DFT results

We ran HSE06 on TaAlRu4 [F-43m] and found that its N(E) within ~0.2 eV of E$_{F}$ is 0.827 states/eV per atom.

We ran PBEsol on CoRu$_{3}$La$_{2}$ [R$\bar{3}$m, rhombohedral] and found that its formation energy is -0.1 eV atom⁻¹.

When LuFrTe$_{2}$ [P6$_{3}$/mmc, hexagonal] is calculated with revPBE0, the computed bandgap energy is 2.8 eV.

When ZnLaPO [R$\bar{3}$m, rhombohedral] is calculated with HSE06, the computed min. direct gap is 1.971 eV. As measured, ZnLaPO (P4/nmm) has a band gap of 1.5 eV (approximate).

We ran PBEsol+DMFT on WNb$_{3}$ [Pm$\bar{3}$n, cubic] and found that its largest long-lived d-shell local moment in the paramagnetic state is 0.085 μB, its maximum equal-time d-shell moment is 1.728 μB and its mass enhancement m*/m is 1.072.

We ran B3LYP+SOC on CdIn2GeSbAs3 [Cm] (+1.5% uniaxial strain along [010], other dimensions held) (remark: doubtful) and found that its computed min. direct gap is 0.416 eV.

We ran EAM (force field) on Pd$_{2}$Ta$_{5}$ [I4/mmm, tetragonal] and found that its elastic modulus C$_{44}$ is 82.21 GPa, its Poisson's ratio (Voigt–Reuss–Hill average) is 0.357, its longitudinal sound speed in the polycrystalline material is 4.093 km/s, its speed of sound (shear waves, polycrystal) is 1.932 km/s and its Debye characteristic temperature from elastic data is 249.2 K.

We ran PBEsol on Al$_{3}$Co [Cmcm, orthorhombic] and found that its Debye characteristic temperature from elastic data is 527.4 K.

We ran r2SCAN on ZnV$_{5}$ [Cmmm, orthorhombic] and found that its N(E) within ~0.2 eV of E$_{F}$ is 1.018 states/eV per atom.

When epsilon-FeSi [P213] is calculated with r2SCAN, the speed of sound (shear waves, polycrystal) is 5.065 km/s and the Debye characteristic temperature from elastic data is 757.7 K. Experiment gives FeSi (P213) a Debye temperature of 680 K (B20, from elastic constants).

We ran r2SCAN+D3(BJ)-ATM on Ca$_{4}$AsSeSCl [I$\bar{4}$m2, tetragonal] (+1% axial strain in the [100] direction) and found that its strain energy E$_{s}$ is 0.874 meV/atom and its uniaxial stress (+ tensile, − compressive) is 1.111 GPa.

We ran HSE06 on NaCl [P6$_{3}$/mmc, hexagonal] and found that its computed bandgap energy is 6.1 eV. In the lab, NaCl (Fm-3m) shows a band gap of 9.0 eV.

We ran LDA on ordered Ga$_{0.25}$Al$_{0.75}$As$_{0.75}$Sb$_{0.25}$ [R3m, rhombohedral] and found that its effective mass of electrons is 0.11 m_0.

We ran HSE06+BSE on CaHfGeO5 [C2/c] and found that its index of refraction at 589 nm (excitons included) is 1.977.

When BeTe [F$\bar{4}$3m, cubic] is calculated with PET-MAD-S 1.6 (machine-learned potential), the total energy per atom referenced to the wurtzite (B4) structure is -13.63 meV/atom.

We ran TASK on WZ InP (-2.4% axial strain in the [11$\bar{2}$0] direction) and found that its computed bandgap energy is 1.8 eV. Measurements on InP (P63mc) find a band gap of 1.42 eV (nanostructure, 300 K, photoluminescence).